Task: estimate the r2SCAN result for S4VZr [#164] (+1% isotropic strain within the (0001) plane).
Answer: theoretical band gap Eg 0.00 eV

Q: What does r2SCAN give for N2NbPTa2 [#6]?
A: The density of states within about 0.2 eV of the Fermi energy is 0.211 states/eV per atom.

Q: What does LDA give for PbGeCSe [P3m1]?
A: The density of states within about 0.2 eV of the Fermi energy is 0.333 states/eV per atom and the mean Fermi velocity ⟨vF⟩ is 8.221 10⁵ m/s.

Task: estimate the PET-MAD-S 1.6 (machine-learned potential) result for hexagonal WO3 [P6/mmm].
Answer: energy per atom referenced to the Pbcm structure 37.45 meV/atom

Q: What does HSE06@PBE give for MoTe4W [#187] (+3% isotropic strain within the (0001) plane)?
A: The theoretical band gap Eg is 0.94 eV.

Task: estimate the PBE result for O6Pb2SnTi [#123] (remark: doubtful: it includes the strain energy of another functional's geometry).
Answer: E_form -1.73 eV per atom

Q: What does PBE+D3(BJ) give for AlInSb2 [#38] (applied [100]–[010] shear of +1.5%) (remark: doubtful: it relaxed to a cell whose proportions differ from the given one's by over 8%)?
A: The theoretical band gap Eg is 0.00 eV.

Experimentally, ScTe (P63/mmc) has a volume of 24.71 Å³/atom (293 K, diffraction).
Task: estimate the PET-OMAD-S (machine-learned potential) result for ScTe [P63/mmc] (started as P63/mmc).
Answer: cell volume per atom 24.3 Å³ per atom

Task: estimate the r2SCAN result for SSeTi [#156].
Answer: density of states within about 0.2 eV of the Fermi energy 0.204 states/eV per atom

Task: estimate the r2SCAN+D3(BJ) result for selenium [#152] (-1.5% isotropic strain within the (0001) plane).
Answer: ΔE vs. the undeformed cell 1.635 meV/atom and mean in-plane normal stress in the tension-positive convention -0.342 GPa

Task: estimate the LDA result for SSe5Sn2Ti [#156].
Answer: elastic stiffness constant C44 11.68 GPa and VRH Poisson's ratio 0.263

Task: estimate the WC result for CsCl-type ruthenium monosilicide [#221] (remark: doubtful).
Answer: density of states within about 0.2 eV of the Fermi energy 0.132 states/eV per atom